DFT results

Ag5Au4Sn3 in P3m1, +2.4% (0001) biaxial strain / GGA-PBEsol / a-axis length 4.827 Å / cell length c 11.34 Å / mass density 12.22 g/cm3 / mean NN distance 2.815 Å / minimum first-shell distance around Au 2.765 Å / maximum distance from Au to its first-shell neighbors 3.457 Å
Al6HoMn6 in Immm / GGA-PBE / a-axis length 5.112 Å / cell length b 8.505 Å / cell length c 8.670 Å
Si2N2O (disilicon dinitride oxide) in Cmc21 / GGA-PBE / a-axis length 8.966 Å / cell length b 5.547 Å / cell length c 4.896 Å / mass density 2.733 g/cm3 / mean NN distance 1.677 Å / minimum first-shell distance around Si 1.639 Å [experiment: a = 8.872, b = 5.492, c = 4.849 Å (diffraction, on the paper's own axes), density = 2.84 g/cm³ (sinoite)]
BiLaO6Ti2 in R32, +0.8% (0001) biaxial strain / r²SCAN / a-axis length 5.736 Å / cell length c 12.95 Å / mass density 7.287 g/cm3 / mean NN distance 2.099 Å / minimum first-shell distance around La 2.439 Å / maximum distance from La to its first-shell neighbors 2.753 Å
CoFe6 in C2/m / GGA-PBE / a-axis length 16.33 Å / cell length b 4.019 Å / cell length c 2.465 Å / mass density 8.126 g/cm3 / mean NN distance 2.454 Å / interaxial angle β in the conventional cell 95.74 °
BrMn2P in R3m, at 2 gigapascals / GGA-PBE (remark: not the ground state) / a-axis length 3.490 Å / cell length c 22.77 Å / mass density 4.577 g/cm3 / mean NN distance 2.349 Å / minimum first-shell distance around P 2.261 Å / maximum distance from P to its first-shell neighbors 2.283 Å
beta′-AgZn in Pm-3m, uniaxial strain ∥ [111]: +1% / r²SCAN / a-axis length 3.148 Å / mass density 9.226 g/cm3 / mean NN distance 2.719 Å / minimum first-shell distance around Ag 2.719 Å / maximum distance from Ag to its first-shell neighbors 2.748 Å / mean transverse strain ε_trans -0.227 % [experiment: unstrained AgZn (CsCl type, Pm-3m): a = 3.156 Å]
NbMn7O12 in Cm / PBE+U / a-axis length 11.21 Å / cell length b 7.108 Å / cell length c 7.838 Å / interaxial angle β in the conventional cell 133.6 °
GeO8Si2Sn in Cmmm / GGA-PBE / a-axis length 6.207 Å / cell length b 6.371 Å / cell length c 5.785 Å / mass density 5.452 g/cm3 / mean NN distance 1.840 Å
CNTa2W2 in P2/m, uniaxial strain ∥ [100]: +0.75% / r²SCAN / a-axis length 4.802 Å / cell length b 3.059 Å / cell length c 5.310 Å / mass density 16.09 g/cm3 / mean NN distance 2.138 Å / minimum first-shell distance around Ta 2.148 Å
Mn3Ni2AgP3 in Amm2, -1.6% biaxial strain in the (001) plane / GGA-PBEsol / a-axis length 3.371 Å / cell length b 9.850 Å / cell length c 6.433 Å / mass density 7.509 g/cm3 / mean NN distance 2.245 Å / minimum first-shell distance around Ag 2.385 Å
La2ScV in Pmm2 / LDA (remark: doubtful) / a-axis length 3.429 Å
Sb2Se2Te, two-dimensional structure / GGA-PBE / a-axis length 4.147 Å / mean NN distance 2.930 Å / separation of the outermost nuclei along the surface normal 6.995 Å / minimum first-shell distance around Sb 2.826 Å / maximum distance from Sb to its first-shell neighbors 3.033 Å
C2NbTi in R-3m / r²SCAN / a-axis length 3.121 Å / cell length c 15.25 Å / mass density 6.380 g/cm3 / mean NN distance 2.198 Å
CoMnNi6 in P4/mmm, +3% (001) biaxial strain / GGA-PBE / a-axis length 3.651 Å / cell length c 6.881 Å / mass density 8.437 g/cm3 / mean NN distance 2.493 Å / minimum first-shell distance around Ni 2.478 Å / maximum distance from Ni to its first-shell neighbors 2.582 Å
2H-tungsten(IV) sulfide in P63/mmc, uniaxial strain ∥ [11-20]: -1.5% / r²SCAN+D3(BJ) / a-axis length 3.163 Å / cell length c 12.44 Å / mass density 7.713 g/cm3 / mean NN distance 2.396 Å / minimum first-shell distance around S 2.396 Å / maximum distance from S to its first-shell neighbors 2.409 Å [experiment: unstrained WS2 (hexagonal, P63/mmc): density = 7.5 g/cm³ (298 K); unstrained WS2 (tungstenite, P63/mmc): a = 3.18 Å]